Simulation summary

At the DFT (PBE) level, ordered Hf0.5Zr0.5O2 (space group Pmmn) (+1.6% (001) biaxial strain, out-of-plane dimension fixed) shows a mean distance to the nearest neighbour of 2.085 Å, a shortest distance from O to its first shell of neighbours of 2.080 Å and a longest distance from O to its first shell of neighbours of 2.090 Å.
At the rev-vdW-DF2 level, NiTiCl6 (space group R3) (+3% (0001) biaxial strain, out-of-plane dimension fixed) shows a mean distance to the nearest neighbour of 2.366 Å, a shortest distance from Ti to its first shell of neighbours of 2.361 Å and a longest distance from Ti to its first shell of neighbours of 2.363 Å.
According to DFT (PBE), ordered VS0.5Se1.5 (space group P-3m1) has a net magnetic moment of 0.29 μB/atom.
At the r2SCAN meta-GGA level, CaSO4 (space group F-43m) (+1% uniaxial strain along [111]) (remark: doubtful) shows a hole mass (harmonic mean over directions) of 4.061 m_e.
According to HSE06 hybrid DFT, AgInCl4 (space group C2/m) (+0.75% biaxial strain parallel to (100)) has a theoretical smallest direct gap of 2.737 eV.
According to GW (G0W0 from PBE), ordered Mg0.5Hg0.5Cl2 (space group P-4m2) (at 1 GPa) has a theoretical band gap of 3.89 eV.
At the DFT (PBE) level, W6Mn6B (space group Fd-3m) shows a largest spin moment on one atom of 0.530 μB.
According to DFT (PBE), CsYCr2O6 (space group P4/mmm) has a net magnetic moment of 0.40 μB/atom.
According to DFT (PBE), Sr2LaRuO6 (space group R-3) (-3% biaxial strain parallel to (11-20)) (remark: doubtful) has a mean electron effective mass of 0.82 m_e.
According to DFT-LDA, MoSSe (space group P63mc) (+1.6% axial strain along [1-100] at fixed cross-section) (remark: without LO-TO splitting) has a highest zone-center phonon frequency of 444 cm-1. When MoSSe (Janus 2H-type monolayer, P3m1) is measured, the highest zone-centre phonon is 441 cm⁻¹ (monolayer, 298 K, Raman).
At the DFT (PBE) level, a free-standing 2D crystal of Ga2SeTe2 (remark: without LO-TO splitting) shows a highest zone-center phonon frequency of 214 cm-1.
At the r2SCAN meta-GGA level, AgGeAs (space group P42/mmc) (remark: doubtful: it includes the strain energy of another functional's geometry) shows a formation energy of 0.39 eV/atom.
According to PET-OMat-S (machine-learned potential), In3AlP2As2 (space group Pmm2) (-1.5% biaxial strain parallel to (001)) has a volume of 26.0 Å³/atom.
At the DFT-LDA level, CdZnSeTe (space group P3m1) (remark: without LO-TO splitting) shows a highest zone-center phonon frequency of 193 cm-1.
At the PBE+D3(BJ) level, ordered CdSe0.5Te0.5 (space group R3m) shows a volume of 31.3 Å³/atom.
At the r2SCAN meta-GGA level, Fe3NiB2 (space group Cmcm) shows a density of states within about 0.4 eV of the Fermi level of 0.491 states/eV per atom, a spin polarisation near the Fermi level of -39.49 % and a largest spin moment on one atom of 2.533 μB.
According to DFT (PBEsol), Ca2OsH6 (space group Fm-3m) (on the lattice of Sr2OsH6) has a lowest optical phonon at the zone centre (negative if imaginary) of 117.1 cm⁻¹ and a mean electronic relative permittivity of 4.482.
At the DFT (PBEsol) level, B20 RuSi shows a theoretical band gap of 0.23 eV. Experimentally, it has a band gap of 0.26 eV (electrical transport).
At the SevenNet-l3i5 (machine-learned potential) level, Ga4PAsSb2 (space group Pm) (uniaxially strained by +2.4% along [100]) shows an energy relative to the unstrained cell of 2.378 meV/atom and a uniaxial stress, positive in tension of 1.271 GPa.
According to r2SCAN meta-GGA, Cu has a bulk modulus of 163 GPa. In experiments on it, the bulk modulus is 131 GPa (approximate).
According to DFT (PBEsol), Hf2TiTaO8 (space group P2) (keeping the Hf2TiVO8 lattice) has a mean distance to the nearest neighbour of 1.953 Å and a mean distance from the Ta site to its 6 nearest neighbours of 1.970 Å.
At the WC level, YAlO3 (space group R32) (+2.4% axial strain along [1-100] at fixed cross-section) shows a mean electron effective mass of 0.45 m_e.
According to HSE06 hybrid DFT, FePb2TaO6 (space group Fm-3m) (uniaxially strained by -3% along [001]) (remark: not the ground state) has a largest spin moment on one atom of 4.245 μB. As measured, unstrained FePb2TaO6 (alloy, R3m) has an ordered moment of 3.08 μB (for Fe, 10 K, neutron powder diffraction).
At the DFT-LDA level, Sn6S5Se (space group P-3m1) shows a volume of 23.5 Å³/atom.
At the HSE06@PBE level, InGaN2 (space group P-4m2) (+3.6% shear strain between [110] and [001]) shows a theoretical smallest direct gap of 1.305 eV. As measured, In0.5Ga0.5N (alloy, wurtzite, P63mc) has a band gap of 1.75 eV (film, 295 K, optical absorption).
At the HSE06+SOC level, ordered Si0.75Ge0.25 (space group P-4m2) shows a theoretical smallest direct gap of 1.220 eV.
According to r2SCAN meta-GGA, HfZr2MoN4 (space group C2/m) has a mean distance from the Mo site to its 6 nearest neighbours of 2.316 Å.
According to CHGNet 0.3.0 (machine-learned potential), KCdI3 (space group Pm-3m) (at 2 GPa) has a lowest optical phonon at the zone centre (negative if imaginary) of -50.04 cm⁻¹.
According to DFT (PBE), HgZn2Sn (space group F-43m) has a mean Fermi velocity of 11.32 10⁵ m/s.
According to Tersoff (force field), 4H-Ge (space group P63/mmc) (+1.5% biaxial strain in the (0001) plane) has a volume of 23.2 Å³/atom. In experiments on unstrained Ge (Fd-3m), the volume is 22.64 Å³/atom (298 K, diffraction).
According to DFT (PBE), Ag5CuSn2 (space group Pmm2) (-2% biaxial strain parallel to (010)) (remark: doubtful) has an energy relative to the unstrained cell of 5.096 meV/atom.
At the DFT (PBEsol) level, Ta3Si3C5 (space group Cm) shows a density of states within about 0.4 eV of the Fermi level of 0.185 states/eV per atom.